Calculated properties

| compound | space group | system | functional | remark | result | measured |
|---|---|---|---|---|---|---|
| inverse trirutile Fe2TeO6 | - | spins ferromagnetic | HSE06 | - | maximum local spin moment 0.882 Bohr magnetons | Fe2TeO6 (P42/mnm): ordered moment = 4.19 μB (powder, for Fe, 4.2 K, neutron diffraction) |
| TaNbCN | P-6m2, hexagonal | +2% biaxial strain in the (0001) plane, other dimensions held | LDA | - | DOS within ~0.2 eV of E_F 0.519 states/eV per atom | - |
| LiC | Immm, orthorhombic | - | PBEsol | - | static relative permittivity 6.2 | - |
| GaB2N2As | Cm | +2.4% biaxial strain in the (001) plane | LDA | - | computed direct band gap 0.987 eV | - |
| Ta3Si5C8 | P-4, tetragonal | - | PET-OMAD-S (machine-learned potential) | - | bulk modulus 200 GPa | - |
| Cd4CBr4 | I4/mmm | - | LDA | doubtful: it includes the strain energy of another functional's geometry | E_f -0.20 eV per atom | - |
| HfZr2NbO8 | P-4m2, tetragonal | - | PBE | - | average volume per atom 11.3 A^3/atom | - |
| Ge3Si3N8 | R3 | +0.5% biaxial strain in the (0001) plane | PBE | - | out-of-plane strain ε_⊥ for the (0001) orientation -0.231 % | - |
| ordered Ga0.5Al0.5Bi | P3m1, trigonal | -1.6% uniaxial strain along [0001] | PBEsol | - | lowest q = 0 optical phonon frequency ν_opt (minus sign if imaginary) 22.83 cm^-1 | - |
| alpha-cristobalite SiO2 | - | - | LDA | - | lowest q = 0 optical phonon frequency ν_opt (minus sign if imaginary) 45.45 cm^-1; average high-frequency dielectric constant 2.314; isotropically averaged refractive index n(λ → ∞) 1.521; optical birefringence (extraordinary minus ordinary) -0.005 | electronic permittivity = 2.2 (along c), refractive index = 1.484 (α-cristobalite, at 589.2 nm), size of the birefringence = 0.003 (α-cristobalite, single crystal, average value for the natural mineral) |
| NiSi2 | Fm-3m | +3% biaxial strain in the (111) plane | PBE | - | Fermi-level density of states 0.324 states/eV per atom; mean magnitude of the group velocity on the Fermi surface 6.575 10⁵ m/s; direction-averaged in-plane stress σ_ip (positive for tension) 7.165 GPa | - |
| ordered MoSSe0.5Te0.5 | P3m1, trigonal | - | PBE+D3(BJ) | - | average volume per atom 19.3 A^3/atom | - |